DFT results

Task: estimate the PET-OMAD-S (machine-learned potential) result for scheelite WSrO4 [I41/a, #88].
Answer: lattice thermal conductivity at room temperature, averaged over x, y and z 2.302 W/mK, lattice thermal conductivity κ⊥ (normal to c) at room temperature 2.418 W/mK, lattice thermal conductivity in the c direction at room temperature 2.069 W/mK and average lattice thermal conductivity of the isotopically pure crystal at room temperature 2.311 W/mK
Experimentally, WSrO4 (I41/a) has a thermal conductivity of 3 W/(m K) (single crystal, 298 K), a thermal conductivity of 3.133 W/(m K) (in the basal plane, 303.15 K, laser flash diffusivity with DSC specific heat) and a thermal conductivity of 2.95 W/(m K) (along c, at 303 K, by the laser flash method, on a single crystal).

Task: estimate the PBEsol result for rock-salt GaN [Fm-3m].
Answer: lattice thermal conductivity at room temperature, averaged over x, y and z 9.540 W/mK and average lattice thermal conductivity of the isotopically pure crystal at room temperature 9.600 W/mK
Measurements on GaN (wurtzite, P63mc) find a thermal conductivity of 2.3 W/(cm K).

Q: What does PET-OMat-S (machine-learned potential) give for rhombohedral AlLaO3 (+2.4% axial strain in the [1-100] direction)?
A: The lattice thermal conductivity at room temperature, averaged over x, y and z is 6.430 W/mK, the lattice thermal conductivity κ⊥ (normal to c) at room temperature is 6.076 W/mK, the lattice thermal conductivity in the c direction at room temperature is 7.139 W/mK and the average lattice thermal conductivity of the isotopically pure crystal at room temperature is 6.434 W/mK.
As measured, unstrained AlLaO3 (R-3c) has a thermal conductivity of 0.32 W/(cm K) (single crystal, substrate at superconducting YBCO bolometer operating temperature) and a thermal conductivity of 11.5 W/(m K) (295 K, dc heated bar).

Q: What does r2SCAN give for tetragonal Al5GaP6 [P-4m2, #115]?
A: The lattice thermal conductivity at room temperature, averaged over x, y and z is 51.94 W/mK, the lattice thermal conductivity κ⊥ (normal to c) at room temperature is 60.66 W/mK, the lattice thermal conductivity in the c direction at room temperature is 34.52 W/mK and the average lattice thermal conductivity of the isotopically pure crystal at room temperature is 52.61 W/mK.